Calculated properties

When Sr2Bi3 (Pnna) is measured, a = 15.631, b = 6.793, c = 6.599 Å (diffraction, on the paper's own axes). r2SCAN predicts that Sr2Bi3 [Pnna] has a lattice constant a of 15.67 Å, a lattice constant b of 6.856 Å, a lattice constant c of 6.655 Å, a density of 7.454 g/cm³, a mean distance to the nearest neighbour of 3.284 Å and a shortest distance between two atoms of 3.099 Å.

r²SCAN+SOC predicts that the AgInLaSr (110) surface [No. 216] (slab thickness = 11.0 Å) has a work function of 2.94 eV.

PBEsol gives Ta at the Pu position in O4PuSr [No. 166] (doped with 14.3% tantalum) (remark: doubtful) a density of states within about 0.4 eV of the Fermi level of 0.490 states/eV per atom and a spin polarisation near the Fermi level of 99.65 %.

PBEsol predicts that Ag2BaS4V [No. 23] has a formation energy of -0.89 eV/atom.

vdW-DF3-opt2 gives the PbSe2Sr (110) surface [No. 123] (slab thickness = 15.4 Å) (remark: doubtful: it includes the strain energy of another functional's geometry) a surface energy of 0.33 J/m2.

HSE06 predicts that the (101) surface of Mg5La4Y [P4/mmm] (11.4 Å film) has a calculated band gap of 0.00 eV.

B1WC predicts that Sb2Se2Te3 [No. 8] (remark: doubtful) has a calculated band gap of 0.67 eV.

vdW-DF gives Cl at the Si position in dimagnesium silicide [No. 225] (1/16 substitution) (remark: doubtful: it includes the strain energy of another functional's geometry) a substitution energy of -0.40 eV.

PBEsol+DMFT gives Mn at the Cr position (next to 5 Cr and 7 Rh) in Cr3Rh4 [No. 12] (doped with 16.7% manganese) a largest lasting moment of a d shell in the paramagnet of 2.032 μB and a largest instantaneous moment of a d shell of 2.805 μB.

mBEEF gives a neutral vanadium-site vacancy in α-lithium nitridovanadate (supercell of 48 atoms) a calculated widest gap near the Fermi level of 1.568 eV and a calculated gap between filled and empty levels of 0.000 eV.

r²SCAN+rVV10+SOC gives the ordered Hf0.5Zr1.5Au (110) surface [No. 99] (slab thickness = 9.2 Å) a work function of 3.96 eV.

MACE-MPA-0 (machine-learned potential) gives Ni5Pd3Cu4Sn4 [Pmmm] a shear modulus (Hill average) of 51.72 GPa, a Young's modulus (Hill average) of 138.0 GPa, a highest zone-centre vibration of the computed cell of 202.4 cm⁻¹, an energy of mixing from Pd2CuSn and Ni2CuSn in the Pmmm structure of 24.10 meV/atom, a Poisson's ratio (Hill average) of 0.334 and a longitudinal speed of sound in a polycrystal of 4.616 km/s.

r2SCAN predicts that As at the N position in δ′-niobium(III) nitride (1/18 substitution) has a lattice constant a of 3.007 Å, a lattice constant c of 5.643 Å, a mean distance from the doped site to its 6 nearest neighbours of 2.398 Å and a change in volume per atom of 3.697 %.

When AuLaO3 (Pbcm) is measured, the volume is 15.02 Å³/atom (diffraction). r²SCAN+rVV10 predicts that AuLaO3 [No. 11] has a volume of 15.5 Å³/atom.

HSE12s gives the (100) surface of V4Ru4Ir5 [I4/m] (9.7 Å film) a density of states within about 0.2 eV of the Fermi level of 0.715 states/eV per atom.

r2SCAN gives vanadium at the Hf position in CaHfLa2O6 [No. 146] (1/4 substitution) (remark: doubtful: two programs disagree under PBEsol) a substitution energy of 3.55 eV.

r2SCAN gives a two-dimensional crystal of Hf2S4Se2Zr [No. 5] (3-layer-thick film) an ionization energy of 6.37 eV.

r2SCAN predicts that the ordered In0.5Al0.5Se (001) surface [No. 15] (slab thickness = 17.2 Å) has a surface energy of 0.46 J/m2.

r2SCAN gives In at the Pb position (site 2 of 2) in Pb6S5 [No. 12] (1/18 substitution) (remark: doubtful: the cells may differ in a second way, such as a distortion that only some of them made, so their differences needn't come from the stated change) a lattice constant a of 7.201 Å, a lattice constant b of 12.50 Å, a lattice constant c of 7.294 Å, a mean distance from the doped site to its 5 nearest neighbours of 3.018 Å and a change in volume per atom of 0.625 %.

r2SCAN predicts that Hf at the Ca position (site 1 of 3) in Ca6OSi2 [No. 14] (1/24 substitution) has a lattice constant a of 6.678 Å, a lattice constant b of 7.105 Å, a lattice constant c of 11.62 Å, a mean distance from the doped site to its nearest neighbour of 2.075 Å and a change in volume per atom of 1.242 %.

MACE-MPA-0 (machine-learned potential) gives Ir4RuSc6 [No. 71] a shear modulus (Hill average) of 60.19 GPa, a Young's modulus (Hill average) of 157.8 GPa, a highest zone-centre vibration of the computed cell of 283.4 cm⁻¹, an energy of mixing from Sc6Ir5 and Sc6Ru5 in the Immm structure of -15.48 meV/atom, a Poisson's ratio (Hill average) of 0.310 and a longitudinal speed of sound in a polycrystal of 4.793 km/s.

AM05 predicts that the GaNi2Y (10-10) surface [No. 166] (slab thickness = 11.8 Å) (remark: doubtful: it includes the strain energy of another functional's geometry) has a surface energy of 1.83 J/m2.

PBEsol predicts that a neutral Se-site vacancy (site 3 of 4) in Pb7Se8Sn [No. 2] (32-atom cell, μ_i = μ_i(pure element)) (remark: doubtful) has a formation energy of 2.06 eV.

vdW-DF-C09 gives neutral antisite Sc on the Zn sublattice (site 1 of 2) in AlSc4Zn3 [No. 166] (32-atom cell, μ_i = μ_i(pure element)) (remark: doubtful: it includes the strain energy of another functional's geometry) a formation energy of 1.74 eV.

r2SCAN gives the Al6Cu2Ru (0001) surface [No. 164] (slab thickness = 10.2 Å) a work function of 4.05 eV.

r²SCAN+rVV10 gives ordered WS0.25Te1.75 [No. 6] a lattice constant a of 6.037 Å, a lattice constant b of 3.489 Å and a lattice constant c of 14.14 Å.

GAM gives the Pt2SrZn4 (100) surface [No. 136] (slab thickness = 11.5 Å) a density of states within about 0.2 eV of the Fermi level of 0.339 states/eV per atom.

PET-OMat-S (machine-learned potential) gives Ag substituting for Rh in YRhBi2 [C2/m] (1 in 8) a substitution energy of 0.76 eV.

SG4 predicts that AuPt2Zn [No. 123] has a density of states within about 0.4 eV of the Fermi level of 0.443 states/eV per atom.

r2SCAN predicts that a neutral B interstitial in IrRh [P4/mmm] (32-atom cell) has a density of states within about 0.4 eV of the Fermi level of 1.108 states/eV per atom.

In the lab, MgGeN2 (Pna21) shows a band gap of 4.28 eV (film, optical transmittance). rMS-RPBEl predicts that As at the N position (site 2 of 2) in orthorhombic magnesium germanium nitride [No. 33] (1/16 substitution) has a calculated widest gap near the Fermi level of 2.092 eV and a calculated gap between filled and empty levels of 2.092 eV.

SG4 gives the As3In5NSb (11-20) surface [No. 160] (slab thickness = 8.4 Å) an electron affinity of 4.25 eV.